Q: What does DFT-r2SCAN give for intermetallic MnTa in Cmmm?
A: The DOS near EF (about ±0.2 eV) is 0.945 states/eV per atom, the average electron speed at the Fermi level is 4.844 10⁵ m/s, the spin polarization P close to the Fermi level is 6.73 % and the largest local spin magnetic moment μ_spin is 1.585 μ_B.

Q: What does MS2 give for Cd2Hg2S3Se in Pmm2?
A: The electron effective mass m* is 0.05 m_e.

Q: What does LDA (VWN) give for tungstenite (WS2) in P6_3/mmc (biaxially strained by -1.5% in the (0001) plane)?
A: The calculated band-gap energy is 1.0 eV.
Experimentally, unstrained WS2 (2H, P63/mmc) has a band gap of 1.4 eV (bulk, indirect).

Task: estimate the GFN1-xTB (tight binding) result for B2NP in R3m (biaxially strained by +0.8% in the (11-20) plane).
Answer: energy relative to the unstrained structure 1.919 meV/atom and mean in-plane normal stress in the tension-positive convention 4.219 GPa

Task: estimate the Tersoff (force field) result for wurtzite ZnO in P6_3mc ([11-20] axis strained uniaxially by +1%) (remark: without LO-TO splitting).
Answer: ω_max(Γ) 678 cm⁻¹
When unstrained ZnO (P63mc) is measured, the highest zone-centre phonon is 551.7 cm⁻¹ (single crystal, 10 K, inelastic neutron scattering).

Q: What does DFT (LDA) give for an atomically thin sheet of Mo3Se5S (remark: doubtful)?
A: The EA is 4.3 eV.

Task: estimate the PET-OMAD-S (machine-learned potential) result for ordered In0.5Ga0.5N in Cm.
Answer: volume 13 Å³ per atom

Q: What does DFT-PBEsol give for CsCl-type NdCd (+2% biaxial strain parallel to (110), zero out-of-plane strain)?
A: The mean nearest-neighbour distance is 3.317 angstrom, the min. Cd–1NN distance is 3.317 angstrom and the maximum first-shell bond length around cadmium is 3.361 angstrom.

Q: What does LAK give for Pb3Zr2O7 in I4/mmm?
A: The harmonic average of the effective mass of holes over crystal directions is 0.593 m_e.

Task: estimate the DFT-HSE06 result for an atomically thin sheet of Mo3S4Se2.
Answer: calculated band-gap energy 2.1 eV

Q: What does DFT-PBE give for ZnCO3 in R-3c (keeping the CdCO3 lattice)?
A: The mean nearest-neighbour distance is 1.517 angstrom and the avg. NN distance at the Zn site (6 neighbors) is 2.332 angstrom.

Task: estimate the MACE-MPA-0+D3(BJ) (machine-learned potential) result for MgSn3O4 (magnesium tin oxide) in P4mm.
Answer: minimum optical phonon frequency ω_min at the Γ point (imaginary modes negative) 32.97 cm⁻¹